DFT results

[r2SCAN molecular dynamics] β-Si3N4(0001) with 6.0 OH and 6.0 NH per nm², recoil ejection of NH from the surface, kick along the outward normal to the group NH as a whole, which has 2 N-Si bonds to the surface and whose N lies 1.35 Å below the highest atom, 1.50 nm² cell at 0 K, one trajectory after a recoil of 11.47 eV: local moment μ(NH) (within atomic spheres, t = 59.51 fs) = 1.23 μB, local moment μ(NH) (within atomic spheres, t = 74.95 fs) = 1.26 μB, local moment μ(NH) (within atomic spheres, t = 91.82 fs) = 1.26 μB
[r2SCAN meta-GGA] the Cu vacancy on Al/Cu-terminated D513 Cu2Al3(10-10), ideal cut, lowest-energy termination (remark: not checked against measurements; its lowest form is Cu vacancy plus Al on Cu's site plus Cu on Al's site; this ideal face wouldn't be stable in equilibrium): hop-rate prefactor along [010] (Vineyard, harmonic approximation) = 22 THz, imaginary frequency of the transition state for diffusion along [010] (absolute value) = 1.6 THz
[r2SCAN meta-GGA] regular O atom near the interface of amorphous Al2O3 on β-Ga2O3(-201), 5.0 Å into the amorphous Al2O3 from interface 1, total charge +1, reaction: O-H → H on another O, sought towards the channel's middle (remark: one path at one site in one model; the products have a lower arrangement; only H's modes are counted; not checked against measurements): vibrational zero-point term in the forward activation barrier for ¹H = -0.135 eV, ΔE_ZPE‡ (forward, D) = -0.096 eV, zero-point shift of the backward barrier, protium = -0.152 eV, zero-point energy correction to the reverse barrier for deuterium = -0.107 eV, zero-point vibrational energy (ZPVE) correction to the energy of reaction, with H = 0.016 eV, zero-point vibrational energy (ZPVE) correction to the energy of reaction, deuterium case = 0.012 eV
[HSE06 ΔSCF on r2SCAN+rVV10 geometries] bare m-ZrO2(-111) surface, Hf atom (in Cl2Hf; bonded to 2 Cl, and to 3 O of the surface) of the adsorbed product of the step HfCl3* → HfCl2* + Cl* (earlier: HfCl4 dissociates at its bond to Cl), areal coverage of 0.75 per square nanometer (remark: its lab check passed, but had no case like this; its calibration, in a metal, may not carry over; the product may have lower forms; less sure for a transition metal in a compound): Hf 4f7/2 BE (vs. E_vac of the adsorbate-free surface, one-point calibration to experiment) = 21.96 eV
[r2SCAN+rVV10] perovskite SrTiO3 with 2 La for Sr and 2 Ga for Ti in 8 formula units, one quasi-random cell, stress-free, space group Amm2, pseudocubic axes a ≤ b ≤ c (remark: this method missed its lab check; functionals disagree on whether it's polar; the cell is polar, so this may be a frozen ferroelectric's response; its symmetry isn't settled; omits the quantum motion that keeps real SrTiO3 non-polar): ω_soft (E ∥ a) = 19 cm-1, soft-mode frequency (E ∥ b) = 85 cm-1, wavenumber of the soft transverse optical phonon polarised along c = 85 cm-1, soft-mode dielectric strength normalised to the sum over all polar phonons (E ∥ a) = 0.98, fractional soft-mode contribution to ε_ion along b = 0.42, fractional soft-mode contribution to ε_ion along c = 0.42
[rev-vdW-DF2] reaction of Al(CH3CH(CH2)CH3)2* with CuI* to form Al(CH3CH(CH2)CH3)2I* and Cu* on aluminum-terminated θ-CuAl2(001) (remark: this method missed its lab check; the barrier may be too low, as DFT didn't follow the whole path): activation energy relative to the separately adsorbed reactants = 0.82 eV
[r2SCAN+rVV10] organosilicate glass (SiCOH) with one methyl group to three Si (modelled as Si30C10O55H30), one CH4 molecule, at one cell's lowest site, centred 2.55 Å from the nearest atom of the undisturbed glass, closest contact H to H 2.41 Å, at rest (remark: the glass is a bond-switching model): total Bader charge of the molecule = 0.00 e, largest bond distance within the molecule = 1.092 Å, max. atomic displ. (host atoms) = 0.20 Å, distortion energy of the glass matrix = 0.01 eV
[RPBE] SrCu2Si2 in I4/mmm: a-axis length = 4.2455 Å, cell length c = 10.0396 Å; vs experimental value: a = 4.2 Å